DFT results

Na4ZrCO6 (C2), +3% isotropic strain within the (010) plane | PET-OMat-S (machine-learned potential) | volume 15.0 Å³ per atom
scandium gallium aluminum nitride (ScGaAl2N4) (Cm), uniaxial strain ε = -4.5% along [010] | GGA-PBE | volume 11.7 Å³ per atom
Pt8Ge3Si5 (Cm) | PET-OMat-S (machine-learned potential) | volume 15.9 Å³ per atom
barium cobalt nickel arsenide (BaCoNiAs2) (I-4m2) | MACE-MPA-0 (machine-learned potential) | volume 20.2 Å³ per atom
Ti-Ta-Nb-Ru compound TiTaNb5Ru7 (Amm2) | r²SCAN | volume 15.6 Å³ per atom
BiPd (Cmc21), +0.5% biaxial strain in the (001) plane | GGA-PBE | volume 22.1 Å³ per atom [experiment: unstrained BiPd (Cmc21): volume 20.90 Å³/atom (diffraction)]
liberite (Li2BeSiO4) | GGA-PBEsol | volume 8.8 Å³ per atom [experiment: volume 8.88 Å³/atom (diffraction)]
InB2N3 (P3m1), -1.2% uniaxial strain along [0001] | GGA-PBEsol | volume 8.6 Å³ per atom
indium gallium nitride (InGaN2) (P-4m2), uniaxial strain ε = -2% along [100] | GGA-PBE | volume 13.7 Å³ per atom
Pb5S2Te3 (I4/mmm) | GGA-PBEsol | volume 30.5 Å³ per atom
indium aluminum telluride (InAlTe3) (P6_3/mmc) | SevenNet-0 (machine-learned potential) | volume 32.4 Å³ per atom
lead tin hafnium oxide (PbSnHf2O6) (P4/mmm) | revPBE | volume 14.5 Å³ per atom
LaAgOS (P3m1) | GGA-PBE | volume 22.6 Å³ per atom [experiment: LaAgOS (P4/nmm): volume 18.53 Å³/atom (diffraction)]
beryllium zinc sulfide (BeZnS2) (P3m1), -3% isotropic strain within the (0001) plane | MACE-MPA-0 (machine-learned potential) | volume 16.6 Å³ per atom
yttrium scandium nitride (YSc5N6) (Pmmm) | GGA-PBEsol | volume 11.7 Å³ per atom
ZrMn2 Laves phase, uniaxial strain ε = +0.75% along [11-20] | GGA-PBEsol | volume 13.8 Å³ per atom